Within DFT-PBE, CaCO3 in Pnma (+1% biaxial strain in the (010) plane) is found to have an energy relative to the unstrained cell of 0.522 meV/atom and a mean in-plane stress, positive in tension of 0.924 GPa.
In the lab, unstrained Na2PdC2 (P-3m1) shows a smallest direct gap of 2.09 eV (powder, diffuse reflectance). trigonal Na<sub>2</sub>PdC<sub>2</sub> in P-3m1, no. 164 ((0001)-plane biaxial strain: +1%) was studied in HSE06@PBE, where its theoretical band gap equals 1.62 eV.
hexagonal TaReS<sub>4</sub> in P-6m2, no. 187 (at 6 GPa) was studied in MS2, where its density of states within about 0.2 eV of the Fermi level equals 0.680 states/eV per atom.
wurtzite CuCl in P63mc (+0.8% uniaxial strain along [1-100]) was studied in DFT-PBE, where its mean transverse strain equals -0.305 %.
cubic perovskite PbSnO<sub>3</sub> (relaxed from Pmmm) was studied in DFT (LDA), where its formation energy equals -1.68 eV per atom.
trigonal N<sub>2</sub>PCl in P3m1, no. 156 was studied in rev-vdW-DF2, where its formation energy equals 0.66 eV per atom.
cubic La<sub>2</sub>FeAlO<sub>6</sub> in Fm-3m, no. 225 was studied in MACE-MPA-0 (machine-learned potential), where its shear modulus (Hill average) equals 97.46 GPa, its Young's modulus (Hill average) equals 243.4 GPa, its elastic constant C11 equals 276.9 GPa, its elastic constant C12 equals 103.8 GPa, its elastic constant C44 equals 105.5 GPa and its Poisson's ratio (Hill average) equals 0.249.
Within DFT-PBE, monoclinic ordered AlP<sub>0.375</sub>As<sub>0.625</sub> in Cm, no. 8 (Cm ordered phase, 50% dissimilar pairs) is found to have an energy relative to the Cm order with 46% unlike pairs of -1.508 meV/atom.
Within PBE+D3(BJ), hexagonal ReSTe in P6<sub>3</sub>mc, no. 186 is found to have a formation energy of -0.10 eV per atom.
W2MoO9 in Cmmm (+1.5% uniaxial strain along [001], other dimensions held) was studied in MACE-MPA-0 (machine-learned potential), where its energy relative to the unstrained cell equals 5.281 meV/atom and its uniaxial stress, positive in tension equals 7.051 GPa.
Within PET-OMat-S (machine-learned potential), tetragonal AuCu<sub>2</sub>AsS<sub>4</sub> in P-42m, no. 111 is found to have a volume of 20.0 Å³ per atom.
Within PET-OMAD-S+D3(BJ) (machine-learned potential), MgZnO2 in P3m1 (+1% uniaxial strain along [0001]) is found to have a volume of 11.7 Å³ per atom.
Co2Pd2Mn in R3m was studied in PET-OMat-S (machine-learned potential), where its elastic constant C44 equals 48.74 GPa, its Poisson's ratio (Hill average) equals 0.334, its longitudinal speed of sound in a polycrystal equals 4.756 km/s, its transverse speed of sound in a polycrystal equals 2.377 km/s and its elastic Debye temperature equals 334.6 K.
trigonal HfZrNbN<sub>3</sub> in P3m1, no. 156 was studied in PET-MAD-S 1.6 (machine-learned potential), where its elastic constant C44 equals 165.5 GPa, its Poisson's ratio (Hill average) equals 0.282, its longitudinal speed of sound in a polycrystal equals 6.202 km/s, its transverse speed of sound in a polycrystal equals 3.418 km/s and its elastic Debye temperature equals 501.5 K.
Within DFT-PBEsol, rhombohedral Li<sub>2</sub>Sr<sub>6</sub>SbAsO<sub>12</sub> in R-3, no. 148 ((11-20)-plane biaxial strain: -0.8%) is found to have an energy relative to the unstrained cell of 1.111 meV/atom and a mean in-plane stress, positive in tension of -1.630 GPa.
Within DFT-r2SCAN, SiBr4 in P21/c (at 1.5 GPa) (remark: doubtful) is found to have an electron effective mass of 0.65 electron masses.
Experiment gives NbAs (I41md) a volume of 17.39 Å³/atom (diffraction). Within PET-MAD-S 1.6+D3(BJ) (machine-learned potential), tetragonal NbAs in I4<sub>1</sub>md, no. 109 is found to have a volume of 17.2 Å³ per atom.
monoclinic ordered Sn<sub>0.5</sub>Ge<sub>0.5</sub>Si<sub>2</sub>N<sub>4</sub> in Pm, no. 6 ((001)-plane biaxial strain: -2%) was studied in DFT-PBE, where its volume equals 11.6 Å³ per atom.
trigonal ordered HfW<sub>0.5</sub>Mo<sub>1.5</sub>N<sub>3</sub> in P3m1, no. 156 (+0.8% axial strain in the [0001] direction) was studied in r2SCAN+rVV10, where its density of states within about 0.4 eV of the Fermi level equals 0.386 states/eV per atom.
cubic Pt<sub>7</sub>Au in Fm-3m, no. 225 was studied in DFT-PBE, where its density of states within about 0.2 eV of the Fermi level equals 1.497 states/eV per atom.
Experiment gives LaLuO3 (Pnma) an optical gap of 5.6 eV (at an unstated temperature, on a single crystal). trigonal LaLuO<sub>3</sub> in P3m1, no. 156 (+1.5% axial strain in the [11-20] direction) was studied in DFT-PBEsol, where its theoretical smallest direct gap equals 4.441 eV.
Within DFT-PBE, rhombohedral ordered Sn<sub>0.125</sub>Ge<sub>0.625</sub>Si<sub>0.25</sub> in R3m, no. 160 (at 3 GPa) is found to have a change in volume of -4.417 %.
trigonal ZrSnS<sub>4</sub> in P3m1, no. 156 was studied in MACE-MPA-0+D3(BJ) (machine-learned potential), where its volume equals 22.1 Å³ per atom.
orthorhombic ordered Ga<sub>0.2</sub>Al<sub>0.8</sub>P in Imm2, no. 44 (at 0.5 GPa) was studied in DFT-PBE, where its volume equals 20.8 Å³ per atom.